Calculated properties

CuGaW2O8 [C2/c], -2% biaxial strain in the (100) plane / PBEsol / hole effective mass (harmonic mean over directions): 1.881 m_0 / strain energy per atom: 7.611 meV per atom / mean in-plane stress (negative in compression): -5.428 GPa
AuBi₃ [Pm3̄m] / LDA (remark: doubtful) / density of states N(E) averaged over approximately E_F ± 0.2 eV: 0.536 states/eV per atom / average electron speed at the Fermi level: 5.717 10⁵ m/s / relative total energy (Fm3̄m phase taken as zero): -1.90 meV per atom
ZrVN₂ [Pmm2], in the unit cell of NbVN₂ / PBE / mean nearest-neighbour distance: 2.111 Å / mean bond length between the Zr site and its 6 nearest neighbours: 2.213 Å
Ga₄Al₂As₅Sb [Pm] / GW (G0W0 from PBEsol) / calculated smallest direct gap: 0.947 eV
GeO₂ [I4̄m2], (100) in-plane biaxial strain of -1% / LDA / strain energy per atom: 0.448 meV per atom / mean in-plane stress (negative in compression): -0.397 GPa
L12 MnPt3 [Pm-3m], at 12 GPa / PBEsol / cell volume per atom: 13.9 Å3/atom [lab value: MnPt3 (Pm-3m) at ambient pressure: volume 14.80 Å³/atom (diffraction)]
HfSnO₄ [P3̄m1], +2% biaxial strain parallel to (0001), zero out-of-plane strain / GW (G0W0 from PBE) / calculated smallest direct gap: 3.436 eV
fcc Rh / PBE / B_0: 259 GPa [lab value: bulk modulus 276 GPa (fcc, 298 K, annealed)]
ZnBi₂SiO₆ [R3] / HSEsol / calculated smallest direct gap: 4.262 eV
InGaPAs [R3m], +0.5% biaxial strain in the (0001) plane / PET-OMat-S (machine-learned potential) / cell volume per atom: 25.3 Å3/atom
TiNbSi₄ [F222], (001) in-plane biaxial strain of -0.75% / PET-OMat-S (machine-learned potential) / strain energy per atom: 1.786 meV per atom / mean in-plane stress (negative in compression): -2.605 GPa
Ba₃Sn₂TiO₉ [P4/mmm] / rigid-ion Morse (force field) / Hill-averaged shear modulus G_H: 91.97 GPa / polycrystalline Young's modulus (Hill): 230.7 GPa / C11: 253.5 GPa / C12: 105.1 GPa / C13: 108.0 GPa / C33: 258.6 GPa
Pb₂HfRuO₆ [I4/m] / PBEsol / net spin moment: 0.20 Bohr magnetons per atom
ZrTiS4 [P-4m2] / PBEsol / E_f: -1.19 eV/atom
ordered Cd₀.₇₅Mg₀.₂₅Se [R3̄m] / r2SCAN / E_f: -0.85 eV/atom
TlCl [Fm3̄m] / PET-OMAD-S (machine-learned potential) / cell volume per atom: 31.7 Å3/atom [lab value: TlCl (Pm-3m): volume 29.68 Å³/atom (diffraction)]
SnSi₂O₆ [C222], P = 2.5 GPa / PBE / cell volume per atom: 16.1 Å3/atom
TaSiC₂ [P3m1] / PET-MAD-S 1.6 (machine-learned potential) / B_0: 210 GPa
TaNb4N5 [C2/m] / PET-OMat-S (machine-learned potential) / B_0: 277 GPa
Sn₅Pb₇Si₄ [P3m1] / rSCAN / cell volume per atom: 33.8 Å3/atom
Co₃NiSi₄ [R3] / PBEsol (remark: doubtful: it includes the strain energy of another functional's geometry) / E_f: -0.67 eV/atom
BiRuO3 [R3c] / r2SCAN / density of states N(E) averaged over approximately E_F ± 0.2 eV: 0.606 states/eV per atom
SnZrO₃ [P4mm] / r2SCAN / electron band mass: 0.34 m_0
Rb₂VF₅ [Cmcm] / r2SCAN / maximum local spin moment: 1.840 μ_B
ordered Hf₁.₅Zr₀.₅N [Amm2] / PBEsol / E_f: -1.41 eV/atom
cubic GeTe / PBE+SOC / calculated band gap: 0.17 eV [lab value: GeTe (R3m): optical gap 0.8 eV (crystalline, approximate absorption edge, probably Burstein-shifted above the true gap)]
YScGaN₃ [P3m1] / GW (G0W0 from LDA) / calculated band gap: 1.78 eV
Ru₃Rh [P6̄m2], in the unit cell of Ru₃Co / PBE / density of states N(E) averaged over approximately E_F ± 0.2 eV: 0.820 states/eV per atom / average electron speed at the Fermi level: 5.489 10⁵ m/s
HfZr2TiSe8 [P-4m2] / HSE06 / calculated smallest direct gap: 0.906 eV
KLaZr₂O₆ [I4̄2m] / HSE06@PBE / calculated smallest direct gap: 5.645 eV
TaW₃ [Pm3̄n] / MACE-MPA-0 (machine-learned potential) / E_f: 0.11 eV/atom
HfTi₃CN [Amm2] / PBEsol / cell volume per atom: 13.2 Å3/atom